DFT results

Al2 Ca1 Ni3 (P6/mmm) by r2SCAN meta-GGA → cell volume per atom 14.9 A^3/atom
Na2BeH4 (P-3m1) by r2SCAN meta-GGA → cell volume per atom 11.0 A^3/atom
Gd1 Pa1 Pt2 (P21/m) by r2SCAN meta-GGA → crystallographic density Dx 14.38 g/cm³, ΔE vs. competing phases 16 meV per atom, cohesion energy 6.57 eV per atom, total DOS at the Fermi energy 1.07 per eV per atom
F1 Li1 O5 V2 (Cm) by r2SCAN+U → cell volume per atom 11.3 A^3/atom
Al2 Np1 (Fd-3m) by r2SCAN meta-GGA → net magnetic moment μ 0.00 Bohr magnetons per atom; vs expt.: saturation moment per atom 0.4033 μB (bulk magnetization)
Cs2 O4 Si1 Zn1 (Cm) by HSE06 hybrid DFT → theoretical min. direct gap 5.77 eV
Cs2 O7 U2 (C2/m) by r2SCAN+U → crystallographic density Dx 6.48 g/cm³
Sr2AgCd (Fm-3m) by r2SCAN meta-GGA → formation enthalpy -0.26 eV per atom
H7 Hf4 (P-43m) by r2SCAN meta-GGA → formation enthalpy -0.52 eV per atom
Bi2 Cl1 O4 Y1 (P4/mmm) by r2SCAN meta-GGA → crystallographic density Dx 7.52 g/cm³, ΔE vs. competing phases -78 meV per atom, cohesion energy 4.90 eV per atom
Ca3 Co2 O6 (C2/c) by r2SCAN+U → theoretical E_gap 1.50 eV; vs expt.: Ca3 Co2 O6 (R-3c): band gap 1.55 eV (film, 100 nm, optical absorption)
Ca1 O5 Pb1 Si1 (P-1) by r2SCAN meta-GGA → net magnetic moment μ 0.00 Bohr magnetons per atom